Computed values

compound, symmetry, system, experimental value, functional, calculated electronic band gap [eV]
monoclinic sodium antimony disulfide(001) slab, C2/c, 5.7 Å film, "bulk NaSbS2 (monoclinic, C2/c): band gap = 1.73 eV (powder, 300 K, UV-Vis diffuse reflectance)", HSEsol, 1.7